First-principles data

According to MACE-MPA-0 (machine-learned potential), CeS (No. 225) has a shear modulus (VRH average) of 44.07 GPa, an E_VRH of 109.8 GPa, an elastic tensor component C11 of 198.2 GPa, an elastic tensor component C12 of 8.89 GPa, an elastic tensor component C44 of 24.91 GPa and a VRH Poisson's ratio of 0.246.
According to PBE, Al2YLaO6 (No. 44) has a me* of 0.85 mₑ.
At the Tersoff (force field) level, zinc-blende Si0.5Ge0.5 (No. 216) (-0.5% biaxial strain in the (001) plane) shows a total energy per atom referenced to zero strain of 0.513 meV per atom and an average in-plane normal stress (+ tensile, − compressive) of -0.776 GPa.
At the PET-OMAD-S (machine-learned potential) level, Al5InP6 (No. 8) shows a wavenumber of the lowest-lying optical phonon at the Brillouin zone centre (negative if imaginary) of 56.27 cm^-1.
According to LDA, α-PbO2 (No. 60) (-1% biaxial strain in the (100) plane) (remark: doubtful: it relaxed to a cell whose proportions differ from the given one's by over 8%) has an atomic volume of 12.8 Å³/atom. As measured, unstrained PbO2 (Pbcn) has a volume of 13.49 Å³/atom (diffraction).
According to PET-OMat-S (machine-learned potential), AlCoRuTa (No. 99) has a shear modulus (VRH average) of 83.02 GPa, an E_VRH of 218.8 GPa, an elastic tensor component C11 of 286.1 GPa, an elastic tensor component C12 of 164.8 GPa, an elastic tensor component C13 of 148.3 GPa and an elastic tensor component C33 of 301.8 GPa.
According to GFN1-xTB (tight binding), CuPt-type In0.5Ga0.5P (+0.5% uniaxial strain along [0001]) (remark: without LO-TO splitting) has a highest phonon wavenumber at q = 0 (without LO–TO splitting) of 342 cm^-1. Experimentally, unstrained In0.5Ga0.5P (alloy, F-43m) has a highest zone-centre phonon of 372 cm⁻¹ (infrared transmission).
According to MACE-MPA-0 (machine-learned potential), MnCrB8 (No. 12) (+1% biaxial strain in the (001) plane) has an atomic volume of 7.6 Å³/atom.
At the WC+SOC level, Te (Pm-3m) (-2% uniaxial strain along [110]) shows a DOS near EF (about ±0.2 eV) of 0.579 states/eV per atom and a mean Fermi velocity ⟨vF⟩ of 14.18 10⁵ m/s.
At the PBEsol level, W3TaSi3Ge (No. 25) (-1.6% biaxial strain in the (100) plane) shows an atomic volume of 14.8 Å³/atom.
According to PBEsol, CeRhZn2In3 (P-4m2) (on the lattice of CeRhCd2In3) has a magnetic moment of 0.10 μ_B/atom.
According to LDA, a freestanding sheet of SnZrS4 (+1% biaxial strain in its plane) has an E_vac − E_CBM of 6.51 eV.
At the HSE06@PBE level, Mg4CBr4 (No. 139) (at 3 GPa) shows a calculated smallest direct gap of 1.980 eV.
According to r²SCAN+rVV10, Sc2AlP3 (P-6m2) (at 7.5 GPa) has a calculated VBM–CBM gap of 0.00 eV.
At the PBEsol level, Nb5TaN6 (No. 25) (+1% biaxial strain in the (100) plane) shows a largest Ta–ligand distance in the first coordination shell of 2.222 Å and an out-of-plane strain normal to (100) of -0.661 %.
According to PBE, Ni3RuGe3Si (No. 6) (+2.4% biaxial strain in the (001) plane, other dimensions held) has a DOS near EF (about ±0.2 eV) of 0.350 states/eV per atom, a total energy per atom referenced to zero strain of 16.24 meV per atom and an average in-plane normal stress (+ tensile, − compressive) of 7.506 GPa.
At the PBEsol level, a freestanding sheet of ReWS2Te2 shows a DOS near EF (about ±0.2 eV) of 0.488 states/eV per atom.
At the r2SCAN level, ordered PbTe0.75Se0.25 (No. 160) shows a calculated smallest direct gap of 0.744 eV.
At the PET-OMAD-S (machine-learned potential) level, Sc2ZrAs2Se2 (Pmmm) shows a bulk modulus B of 86 GPa.
According to rigid-ion Morse (force field), Sr2ZrSnO6 (P4/mbm) has an atomic volume of 13.8 Å³/atom.
At the SevenNet-0 (machine-learned potential) level, AlGaInN3 (No. 8) shows a wavenumber of the lowest-lying optical phonon at the Brillouin zone centre (negative if imaginary) of 91.22 cm^-1.
According to revPBE, Fe2NF (R-3m) (remark: doubtful: it includes the strain energy of another functional's geometry) has a heat of formation of -0.35 eV per atom.
At the PBE level, ordered Ga0.25Al0.75N (No. 6) shows a harmonic mean of the directional hole effective masses of 0.660 mₑ.
According to r2SCAN, Au2CuInSb (P3m1) has an atomic volume of 20.4 Å³/atom.
According to rSCAN, ordered Zr0.5Ti0.5N (No. 166) has a DOS near EF (about ±0.2 eV) of 0.396 states/eV per atom and a mean Fermi velocity ⟨vF⟩ of 6.742 10⁵ m/s.
At the PBEsol level, GaAgRe2 (No. 123) shows a heat of formation of 0.64 eV per atom.
At the vdW-DF-C09 level, awaruite (FeNi3) shows an atomic volume of 10.6 Å³/atom. Experiment gives it a volume of 11.14 Å³/atom (diffraction).
According to PBEsol, ordered CdTe0.25Se0.75 (No. 215) has a wavenumber of the lowest-lying optical phonon at the Brillouin zone centre (negative if imaginary) of 35.94 cm^-1.
At the WC level, ordered Ge0.5Si0.5O2 (No. 141) shows a harmonic mean of the directional hole effective masses of 1.562 mₑ.
At the WC level, NaSbOSe (No. 160) shows a harmonic mean of the directional hole effective masses of 1.146 mₑ.
At the PBEsol level, Sn2Co2CuAg3 (No. 38) (+1.5% uniaxial strain along [100]) shows a magnetic moment of 0.30 μ_B/atom.
At the r²SCAN+D3(BJ) level, LiCuS (F-43m) shows a heat of formation of -0.90 eV per atom.